DFT results

CaF2 in Fm-3m, -0.5% uniaxial strain along [001] by PBE → cell volume per atom 13.9 Å³/atom; vs experimental value: unstrained CaF2 (Fm-3m): volume 13.50 Å³/atom (100 K, diffraction)